DFT (PBEsol) run on Cu2ZnGeSe4 (I-4) finished: lattice constant a = 5.573 Å, lattice constant c = 11.085 Å; vs measured: a = 5.61 Å (X-ray diffraction)
revPBE run on SnGeS3 (P21/c, #14) (remark: it relaxed far from the starting structure) finished: lattice constant a = 9.801 Å, lattice constant b = 11.146 Å, lattice constant c = 6.995 Å, cell angle β = 102.17 degrees; vs measured: b = 10.22, c = 6.873 Å (on the paper's own axes)